Calculated properties

BeHgMgSe3 in #44 by PET-OMat-S (machine-learned potential) (remark: without LO-TO splitting) → highest Γ-point phonon frequency 468 cm^-1
La2SbO2 in #139 by SevenNet-l3i5 (machine-learned potential) (remark: without LO-TO splitting) → highest Γ-point phonon frequency 419 cm^-1
Sr2ScPO6 in #139, in the Sr2ScSbO6 lattice by DFT-PBEsol (remark: without LO-TO splitting) → highest Γ-point phonon frequency 647 cm^-1
Mg2PtZn in #123 by DFT-HSE06 (remark: without LO-TO splitting) → highest Γ-point phonon frequency 320 cm^-1
In5SnSb3Te in #1, [010] axis strained uniaxially by -2.4% by DFT-r2SCAN (remark: without LO-TO splitting) → highest Γ-point phonon frequency 191 cm^-1
ScAgSi in #187 by DFT-HSE06 (remark: without LO-TO splitting) → highest Γ-point phonon frequency 318 cm^-1
LaOsSi3 in #107, ε_biax = -3% in the (001) plane, all other strains zero by PET-OMat-S (machine-learned potential) (remark: without LO-TO splitting) → highest Γ-point phonon frequency 417 cm^-1
Ga2Al2P3Sb in #160 by MACE-MPA-0 (machine-learned potential) (remark: without LO-TO splitting) → highest Γ-point phonon frequency 435 cm^-1
MgRuSn in #47 by DFT-r2SCAN (remark: without LO-TO splitting) → highest Γ-point phonon frequency 294 cm^-1
NaYAs2O7 in C2 by DFT-r2SCAN (remark: without LO-TO splitting) → highest Γ-point phonon frequency 913 cm^-1
BaSO4 in I41/amd by DFT-r2SCAN (remark: without LO-TO splitting) → highest Γ-point phonon frequency 1086 cm^-1 [lab value: BaSO4 (Pnma): highest zone-centre phonon = 1167 cm⁻¹ (Raman)]
LiBa2AgAs2 in #187 by vdW-DF-cx (remark: without LO-TO splitting) → highest Γ-point phonon frequency 343 cm^-1
TiRu3 in #194 by MACE-MPA-0 (machine-learned potential) (remark: without LO-TO splitting) → highest Γ-point phonon frequency 180 cm^-1
Ge4AsP3 in I4mm, at 6 GPa by DFT-PBEsol (remark: without LO-TO splitting) → highest Γ-point phonon frequency 339 cm^-1
Ru by rev-vdW-DF2 (remark: without LO-TO splitting) → highest Γ-point phonon frequency 260 cm^-1
Ir5Ni in #123 by DFT-PBEsol (remark: without LO-TO splitting) → highest Γ-point phonon frequency 254 cm^-1
SrZn2AlGe in I4mm by HISS (remark: without LO-TO splitting) → highest Γ-point phonon frequency 329 cm^-1
RbCa4P2As in #123 by PET-OMat-S (machine-learned potential) (remark: without LO-TO splitting) → highest Γ-point phonon frequency 272 cm^-1
LaAlSn in P-6m2 by DFT-PBEsol (remark: without LO-TO splitting) → highest Γ-point phonon frequency 311 cm^-1
Zn2OSe in #156, at 1 GPa by DFT (LDA) (remark: without LO-TO splitting) → highest Γ-point phonon frequency 489 cm^-1
Pb4Cd2SeTe5 in #156 by PET-OMat-S (machine-learned potential) (remark: without LO-TO splitting) → highest Γ-point phonon frequency 128 cm^-1
D019 Fe3Ga in #194, +1.6% strain along the [0001] axis, no transverse cell relaxation by DFT-PBEsol (remark: without LO-TO splitting) → highest Γ-point phonon frequency 297 cm^-1
AgPN2 in #122, at 12 GPa by DFT-r2SCAN (remark: without LO-TO splitting) → highest Γ-point phonon frequency 1156 cm^-1
InGaPSb in #156, [0001]–[1-100] shear strain: +6.75% by DFT-HSE06 (remark: without LO-TO splitting) → highest Γ-point phonon frequency 333 cm^-1
La2YFe3Si6 in C2/m, +1.12% shear strain between [100] and [010] by DFT-PBEsol (remark: without LO-TO splitting) → highest Γ-point phonon frequency 391 cm^-1
Fr4Na4Te3Se in #107, +3% strain along the [110] axis, no transverse cell relaxation by DFT-r2SCAN (remark: without LO-TO splitting) → highest Γ-point phonon frequency 179 cm^-1
Ga3AlAs2Sb2 in #160 by DFT-PBEsol (remark: without LO-TO splitting) → highest Γ-point phonon frequency 355 cm^-1
NiSn4 in #139, ε_biax = +1.2% in the (001) plane by MACE-MPA-0 (machine-learned potential) (remark: without LO-TO splitting) → highest Γ-point phonon frequency 162 cm^-1
LuInW2O8 in P-3m1 by DFT-PBEsol (remark: without LO-TO splitting) → highest Γ-point phonon frequency 984 cm^-1
Sn4SiGe3 in R3m by DFT-r2SCAN (remark: without LO-TO splitting) → highest Γ-point phonon frequency 327 cm^-1
TaPd in P4/nmm, +1.6% uniaxial strain along [100], other dimensions held by DFT-HSE06 (remark: without LO-TO splitting) → highest Γ-point phonon frequency 199 cm^-1
VNi5 in #12 by PET-OMat-S (machine-learned potential) (remark: without LO-TO splitting) → highest Γ-point phonon frequency 275 cm^-1